Calculated properties

When hexagonal Mn4SiC2As (P-6m2) is calculated with GGA-PBEsol (remark: not the ground state), the volume per atom is 10.5 A^3/atom.
We ran r2SCAN+D3(BJ) on monoclinic H3PO4 (Cm) (at p = 4 GPa) and found that its volume per atom is 7.7 A^3/atom. Experiment gives H3PO4 (P212121) at ambient pressure a volume of 8.68 Å³/atom (295 K, diffraction).
When monoclinic C18H10S2 (P21/c) is calculated with r2SCAN+D4, the volume per atom is 10.4 A^3/atom. As measured, it has a volume of 10.55 Å³/atom (120 K, diffraction).
We ran GGA-PBEsol on tetragonal Sr3Al2O6 (I4/mmm) (biaxial ε∥ = -1.2%, (100) plane) and found that its volume per atom is 12.6 A^3/atom.
We ran r²SCAN on tetragonal Al3B2Sb5 (I-4m2) (biaxial ε∥ = -1.5%, (001) plane) and found that its volume per atom is 24.2 A^3/atom.
When monoclinic Na6CdSn2 (C2/m) (at p = 4 GPa) is calculated with GGA-PBEsol, the volume per atom is 24.1 A^3/atom.
We ran MACE-MPA-0 (machine-learned potential) on tetragonal CsK2OCl (P4/mbm) and found that its volume per atom is 30.7 A^3/atom.
We ran MACE-MPA-0 (machine-learned potential) on orthorhombic Y5ScAl2O2 (Amm2) and found that its volume per atom is 20.8 A^3/atom.
When orthorhombic CBr2Se4 (Pna21) is calculated with r2SCAN+rVV10, the volume per atom is 26.6 A^3/atom. Experiment gives CBr2Se4 (Pna21) a volume of 26.82 Å³/atom (diffraction).
When monoclinic NaAgPbSe2 (P2/c) is calculated with PET-OMat-S (machine-learned potential), the volume per atom is 28.6 A^3/atom.
When B6As5Sb (Cm) (-2% biaxial strain in the (001) plane) is calculated with GFN1-xTB (tight binding), the volume per atom is 13.2 A^3/atom.
We ran GFN1-xTB (tight binding) on TiPt2S2Se4 (P-3m1) (-1% biaxial strain in the (0001) plane) (remark: doubtful: it relaxed to a cell whose proportions differ from the given one's by over 8%) and found that its volume per atom is 17.9 A^3/atom.
When monoclinic ZrTiS4 (P2/m) (biaxial ε∥ = -1.5%, (100) plane) is calculated with r2SCAN+D3(BJ), the volume per atom is 20.4 A^3/atom.
We ran rVV10 on triclinic C22H24Se4 (P-1) (remark: doubtful: the cell isn't fully relaxed) and found that its volume per atom is 10.4 A^3/atom.
We ran r2SCAN+rVV10 on tetragonal MoRhNi2 (P4/mmm) and found that its volume per atom is 12.4 A^3/atom.
When monoclinic HfSi3O8 (C2/m) is calculated with r²SCAN, the volume per atom is 8.9 A^3/atom.
When tetragonal Ni9GeSb2 (P4/mmm) is calculated with GGA-PBEsol, the volume per atom is 11.9 A^3/atom.
We ran SCAN+rVV10 on trigonal Sr2CdZnO2Se2 (P3m1) and found that its volume per atom is 21.7 A^3/atom.
We ran HSEsol+SOC on tetragonal AgInGa5 (P4/mmm) and found that its volume per atom is 19.5 A^3/atom.
When monoclinic Si5H10N2Te2 (C2/c) (at p = 6 GPa) is calculated with r2SCAN+rVV10, the volume per atom is 11.8 A^3/atom.
We ran GGA-PBEsol on monoclinic Cd5SnS5Se (Cm) and found that its volume per atom is 25.5 A^3/atom.
When tetragonal MoPd8 (I4/mmm) (biaxial ε∥ = +0.75%, (001) plane) is calculated with MEAM (force field), the volume per atom is 14.8 A^3/atom.
When Ru3CuAl4 (Pmmm) is calculated with PET-OMat-S (machine-learned potential), the volume per atom is 13.5 A^3/atom.
When Ti4NbW3Cu4 (P-1) (at 10 GPa) is calculated with PET-OMat-S (machine-learned potential), the volume per atom is 14.2 A^3/atom.
When monoclinic AgCu2In5 (Cm) (biaxial ε∥ = -1.6%, (001) plane) is calculated with PET-OMAD-S (machine-learned potential), the volume per atom is 20.0 A^3/atom.
When triclinic C2H4FNS (P-1) (at p = 1 GPa) is calculated with rev-vdW-DF2, the volume per atom is 10.3 A^3/atom.
We ran GGA-PBEsol on tetragonal Sc2Ag (I4/mmm) and found that its volume per atom is 21.1 A^3/atom.
When tetragonal ThCuPO (P4/nmm) (biaxial ε∥ = +2%, (110) plane) is calculated with GAM, the volume per atom is 16.1 A^3/atom.
We ran PET-OMat-S (machine-learned potential) on monoclinic Sr2ScInTe4 (P2/m) and found that its volume per atom is 34.1 A^3/atom.
When YbHg2P2 (P-3m1) is calculated with HSE, the volume per atom is 22.7 A^3/atom.
When NbMoWPt2Si6 (P1) is calculated with r²SCAN, the volume per atom is 14.5 A^3/atom.
When trigonal Nb3S5Se (P3m1) is calculated with r2SCAN+D3(BJ), the volume per atom is 19.8 A^3/atom.